[r²SCAN] tetragonal Ge3Nb5 (remark: metallic, and in good metals electrons carry most of the heat): electron thermal conductivity k_e at 300 K (WF law) = 21 W/(m K), Pugh's ductility index (B/G) = 1.71, speed of sound (longitudinal) = 6.39 km s⁻¹, shear sound velocity = 3.67 km s⁻¹, v_m = 4.07 km s⁻¹, Debye characteristic temperature = 474 K, minimum lattice thermal conductivity = 1.2 W/(m K)
[r²SCAN] SrRh2GeP (I4mm) (remark: metallic, and in good metals electrons carry most of the heat): κ_e at 300 K (Wiedemann–Franz, PBEsol) = 25 W/(m K), Pugh's ductility index (B/G) = 1.78, speed of sound (longitudinal) = 4.42 km s⁻¹, shear sound velocity = 2.50 km s⁻¹, v_m = 2.78 km s⁻¹, Debye characteristic temperature = 310 K, minimum lattice thermal conductivity = 0.73 W/(m K)
[r²SCAN] Ag4AlMg (Amm2) (remark: metallic, and in good metals electrons carry most of the heat): electron thermal conductivity k_e at 300 K (WF law) = 120 W/(m K), Pugh's ductility index (B/G) = 3.65, speed of sound (longitudinal) = 4.04 km s⁻¹, shear sound velocity = 1.81 km s⁻¹, v_m = 2.04 km s⁻¹, Debye characteristic temperature = 236 K, minimum lattice thermal conductivity = 0.64 W/(m K)
[r²SCAN] Al4Ir5Ta (P4/mmm) (remark: metallic, and in good metals electrons carry most of the heat): electron thermal conductivity k_e at 300 K (WF law) = 150 W/(m K), Pugh's ductility index (B/G) = 1.78, speed of sound (longitudinal) = 5.55 km s⁻¹, shear sound velocity = 3.14 km s⁻¹, v_m = 3.49 km s⁻¹, Debye characteristic temperature = 433 K, minimum lattice thermal conductivity = 1.1 W/(m K)
[r²SCAN] NiY2Zn (P21/m) (remark: metallic, and in good metals electrons carry most of the heat): electron thermal conductivity k_e at 300 K (WF law) = 11 W/(m K), Pugh's ductility index (B/G) = 3.66, speed of sound (longitudinal) = 3.96 km s⁻¹, shear sound velocity = 1.77 km s⁻¹, v_m = 2.00 km s⁻¹, Debye characteristic temperature = 214 K, minimum lattice thermal conductivity = 0.54 W/(m K)
[r²SCAN] AgNiTe (F-43m) (remark: metallic, and in good metals electrons carry most of the heat): electron thermal conductivity k_e at 300 K (WF law) = 35 W/(m K), Pugh's ductility index (B/G) = 4.82, speed of sound (longitudinal) = 3.76 km s⁻¹, shear sound velocity = 1.52 km s⁻¹, v_m = 1.72 km s⁻¹, Debye characteristic temperature = 192 K, minimum lattice thermal conductivity = 0.53 W/(m K)
[r²SCAN] In8Mg3Sr3 (Immm) (remark: metallic, and in good metals electrons carry most of the heat): electron thermal conductivity k_e at 300 K (WF law) = 22 W/(m K), Pugh's ductility index (B/G) = 1.62, speed of sound (longitudinal) = 3.72 km s⁻¹, shear sound velocity = 2.16 km s⁻¹, v_m = 2.40 km s⁻¹, Debye characteristic temperature = 237 K, minimum lattice thermal conductivity = 0.49 W/(m K)
[r²SCAN] BaPdSn3 (I4mm) (remark: metallic, and in good metals electrons carry most of the heat): electron thermal conductivity k_e at 300 K (WF law) = 37 W/(m K), Pugh's ductility index (B/G) = 2.25, speed of sound (longitudinal) = 3.67 km s⁻¹, shear sound velocity = 1.94 km s⁻¹, v_m = 2.17 km s⁻¹, Debye characteristic temperature = 214 K, minimum lattice thermal conductivity = 0.46 W/(m K)
[r²SCAN] Ir4Mn (I4/m) (remark: metallic, and in good metals electrons carry most of the heat): κ_e at 300 K (Wiedemann–Franz, PBEsol) = 37 W/(m K), Pugh's ductility index (B/G) = 1.65, speed of sound (longitudinal) = 5.25 km s⁻¹, shear sound velocity = 3.04 km s⁻¹, v_m = 3.38 km s⁻¹, Debye characteristic temperature = 417 K, minimum lattice thermal conductivity = 1.1 W/(m K)
[r²SCAN] AlNTi2 (R-3m) (remark: metallic, and in good metals electrons carry most of the heat): electron thermal conductivity k_e at 300 K (WF law) = 33 W/(m K), Pugh's ductility index (B/G) = 1.49, speed of sound (longitudinal) = 8.46 km s⁻¹, shear sound velocity = 5.03 km s⁻¹, v_m = 5.57 km s⁻¹, Debye characteristic temperature = 702 K, minimum lattice thermal conductivity = 1.8 W/(m K) [expt.: AlNTi2 (211 MAX phase, P63/mmc): longitudinal speed of sound 8700 m/s, Debye temperature 692 K (calorimetric); AlNTi2 (P63/mmc): transverse speed of sound 5.1 km/s (polycrystal, ultrasonic pulse echo)]
[r²SCAN] NTiZr (Pmmn) (remark: metallic, and in good metals electrons carry most of the heat): electron thermal conductivity k_e at 300 K (WF law) = 18 W/(m K), Pugh's ductility index (B/G) = 1.73, speed of sound (longitudinal) = 6.98 km s⁻¹, shear sound velocity = 3.99 km s⁻¹, v_m = 4.43 km s⁻¹, Debye characteristic temperature = 542 K, minimum lattice thermal conductivity = 1.4 W/(m K)
[r²SCAN+rVV10] PtTe (R-3m) (remark: metallic, and in good metals electrons carry most of the heat): r²SCAN Wiedemann-Franz electronic thermal conductivity κ_el at 300 K = 55 W/(m K), Pugh's ductility index (B/G) = 2.37, speed of sound (longitudinal) = 3.02 km s⁻¹, shear sound velocity = 1.57 km s⁻¹, v_m = 1.76 km s⁻¹, Debye characteristic temperature = 184 K, minimum lattice thermal conductivity = 0.42 W/(m K)
[r²SCAN] BGa2LaRu2 (P4/mmm) (remark: metallic, and in good metals electrons carry most of the heat): electron thermal conductivity k_e at 300 K (WF law) = 28 W/(m K), Pugh's ductility index (B/G) = 1.44, speed of sound (longitudinal) = 5.84 km s⁻¹, shear sound velocity = 3.51 km s⁻¹, v_m = 3.88 km s⁻¹, Debye characteristic temperature = 453 K, minimum lattice thermal conductivity = 1.1 W/(m K)
[r²SCAN] OSc3Zn (Cmcm) (remark: metallic, and in good metals electrons carry most of the heat): electron thermal conductivity k_e at 300 K (WF law) = 14 W/(m K), Pugh's ductility index (B/G) = 1.53, speed of sound (longitudinal) = 6.63 km s⁻¹, shear sound velocity = 3.92 km s⁻¹, v_m = 4.34 km s⁻¹, Debye characteristic temperature = 507 K, minimum lattice thermal conductivity = 1.2 W/(m K)
[r²SCAN] CaCu4Pt (P-6m2) (remark: metallic, and in good metals electrons carry most of the heat): electron thermal conductivity k_e at 300 K (WF law) = 85 W/(m K), Pugh's ductility index (B/G) = 2.45, speed of sound (longitudinal) = 4.59 km s⁻¹, shear sound velocity = 2.36 km s⁻¹, v_m = 2.64 km s⁻¹, Debye characteristic temperature = 317 K, minimum lattice thermal conductivity = 0.84 W/(m K)
[r²SCAN] GaHfTiZn (I-4m2) (remark: metallic, and in good metals electrons carry most of the heat): electron thermal conductivity k_e at 300 K (WF law) = 22 W/(m K), Pugh's ductility index (B/G) = 1.90, speed of sound (longitudinal) = 4.74 km s⁻¹, shear sound velocity = 2.63 km s⁻¹, v_m = 2.93 km s⁻¹, Debye characteristic temperature = 342 K, minimum lattice thermal conductivity = 0.85 W/(m K)